DFT results

Q: What does DFT-HSE06 give for ZrTiAg (space group I4mm)?
A: The formation enthalpy is -0.05 eV per atom.

Q: What does DFT-r2SCAN give for ZnPbP2 (space group I-42d) ((001) plane strained biaxially by +1%) (remark: without LO-TO splitting)?
A: The maximum zone-center phonon frequency (no LO-TO splitting) is 328 cm^-1.

Task: estimate the DFT-PBEsol result for Ru2RhNiAl4 (space group Pmm2).
Answer: K0 204 GPa

Q: What does PET-MAD-S 1.6+D3(BJ) (machine-learned potential) give for Rb4HCl3 (space group Cmmm) (8 GPa)?
A: The atomic volume is 25.6 Å³/atom.

Task: estimate the r2SCAN+SOC result for La3ScS6 (space group P3m1).
Answer: atomic volume 25.2 Å³/atom

Q: What does PET-OMat-S (machine-learned potential) give for MgNiO2 (space group Pmmm) (-4.5% [001] uniaxial strain, lateral dimensions fixed)?
A: The highest Gamma-point phonon wavenumber of the calculated cell is 610.2 cm^-1, the E_strain is 20.08 meV/atom and the stress along the uniaxial loading direction (positive for tension) is -16.73 GPa.

Q: What does rVV10 give for TiMo3S6Te2 (space group P3m1)?
A: The lowest q = 0 optical phonon frequency ν_opt (minus sign if imaginary) is 15.92 cm^-1.

Q: What does DFT-PBEsol give for ordered Ga0.75Al0.25P (space group I-42m)?
A: The total (electronic + ionic) dielectric constant is 12.1.

Q: What does vdW-DF2 give for CdFe2SiP (space group I4mm)?
A: The formation enthalpy is -0.04 eV per atom.

Q: What does DFT (LDA) give for CaY2SbN (space group P4/mmm) (remark: doubtful: it includes the strain energy of another functional's geometry)?
A: The formation enthalpy is -1.26 eV per atom.

Task: estimate the vdW-DF-cx result for NiCu3Ag2 (space group P-3m1).
Answer: formation enthalpy 0.15 eV per atom

Q: What does DFT-HSE06 give for ordered PbGe0.5Sn0.5 (space group P3m1) ((0001) plane strained biaxially by -0.8%)?
A: The atomic volume is 34.6 Å³/atom.

Task: estimate the MS-PBEl result for CuGaSTe (space group I212121).
Answer: atomic volume 23.0 Å³/atom

Task: estimate the revTPSS result for Nb3W2 (space group I4/mmm).
Answer: DOS near EF (about ±0.2 eV) 0.829 states/eV per atom

Task: estimate the HISS result for VMoF6 (space group R-3) (uniaxially strained by +0.75% along [11-20]).
Answer: lowest q = 0 optical phonon frequency ν_opt (minus sign if imaginary) 93.33 cm^-1

Q: What does r2SCAN+rVV10 give for HgGaCl (space group P3m1) (remark: without LO-TO splitting)?
A: The maximum zone-center phonon frequency (no LO-TO splitting) is 141 cm^-1.

Q: What does r2SCAN+D3(BJ) give for Li2TiF6 (space group P-31m)?
A: The atomic volume is 9.9 Å³/atom.
In the lab, Li2TiF6 (P42/mnm) shows a volume of 10.64 Å³/atom (diffraction).

Task: estimate the DFT (LDA) result for W3Ta (space group Pmm2) (remark: doubtful).
Answer: DOS near EF (about ±0.2 eV) 0.702 states/eV per atom

Q: What does BEEF-vdW give for Cu3Al5 (space group P-6m2)?
A: The atomic volume is 14.5 Å³/atom.

Task: estimate the PET-MAD-S 1.6 (machine-learned potential) result for ordered TiAuIn0.5Ga1.5 (space group Fmmm).
Answer: G_VRH 40.26 GPa, Young's modulus (Voigt–Reuss–Hill average) 106.5 GPa, highest Gamma-point phonon wavenumber of the calculated cell 258.1 cm^-1, alloy formation enthalpy from the P4/mmm parent compounds TiAuIn2 and TiAuGa2 29.00 meV/atom, Poisson's ratio (Voigt–Reuss–Hill average) 0.323 and vL (polycrystal) 3.911 km/s

Task: estimate the HISS result for ordered Ga2Te1.5Se1.5 (space group P1) (4 GPa).
Answer: calculated Eg^dir 2.283 eV

Q: What does SevenNet-0 (machine-learned potential) give for CaY2S3O (space group Cm)?
A: The K0 is 58 GPa.

Q: What does DFT (LDA) give for TaNb2N (space group C2/m)?
A: The DOS near EF (about ±0.2 eV) is 0.585 states/eV per atom and the Fermi velocity averaged over the Fermi surface is 3.793 10⁵ m/s.

Task: estimate the DFT-HSE06 result for Ti2SiC (space group R3m).
Answer: elastic stiffness constant C13 98.00 GPa, elastic stiffness constant C33 372.6 GPa, elastic stiffness constant C44 143.0 GPa, Poisson's ratio (Voigt–Reuss–Hill average) 0.201, vL (polycrystal) 8.944 km/s and isotropic aggregate VS 5.472 km/s

Task: estimate the r2SCAN+D3(BJ) result for HgI2Br (space group P1) (remark: doubtful).
Answer: harmonic mean of the directional hole effective masses 1.472 m₀

Task: estimate the DFT-HSE06 result for VAl3 (space group Pm-3m) (12 GPa).
Answer: lowest q = 0 optical phonon frequency ν_opt (minus sign if imaginary) 280.3 cm^-1

Task: estimate the DFT-HSE06 result for ZrPt2Ga (space group P63/mmc).
Answer: K0 194 GPa

Q: What does DFT-r2SCAN give for TiWPtAl5 (space group Pmm2)?
A: The formation enthalpy is -0.45 eV per atom.

Q: What does r2SCAN+D3(BJ) give for HgI (space group I4/mmm)?
A: The lowest q = 0 optical phonon frequency ν_opt (minus sign if imaginary) is 18.51 cm^-1.

Task: estimate the MACE-MPA-0 (machine-learned potential) result for CsRbNa2Zr2O6 (space group Amm2).
Answer: atomic volume 18.1 Å³/atom

Q: What does DFT-HSE06 give for Ca2Pt5AuAl4 (space group Cmmm) (+1.5% uniaxial strain along [001])?
A: The atomic volume is 18.0 Å³/atom.

Task: estimate the DFT-PBEsol result for SrPdNiZn (space group R3m).
Answer: K0 67 GPa